Within LAK, ZB gallium(III) arsenide is found to have an enthalpy of formation of -0.48 eV per atom. Measurements on it find a formation enthalpy of -17 kcal/mol (298 K).

tetragonal CsAuBr3 perovskite was studied in r2SCAN0, where its volume per atom equals 35.5 Å^3/atom.

Within DFT-LDA, rock-salt MgS in Fm-3m is found to have an enthalpy of formation of -1.54 eV per atom. In the lab, it shows a formation enthalpy of -1.793 eV/atom (298.15 K).

marcasite-type osmium diphosphide was studied in AM05, where its lattice parameter a equals 5.087 Å, its lattice parameter b equals 5.877 Å and its length of lattice vector c equals 2.899 Å. Experimentally, it has a = 5.084, b = 5.874, c = 2.904 Å (120 K, diffraction, on the paper's own axes).

Ca3Cr2Si3O12 garnet was studied in r2SCAN+U, where its spin magnetic moment μS on the chromium atom equals 2.46 Bohr magnetons.

Within MACE-MPA-0 (a learned potential that was trained on PBE), at its own relaxed structure and not DFT's, MoPt in Pmma is found to have a volume per atom of 15.2 Å^3/atom.

Within HSEsol, orthorhombic Ba2InSbSe5 in Cmc21 is found to have a theoretical minimum direct band gap of 2.02 eV.

Within HSE06 hybrid DFT, monoclinic Rb5Li6B11O22 in C2 (based on the r2SCAN crystal structure) is found to have a theoretical band gap Eg of 6.09 eV.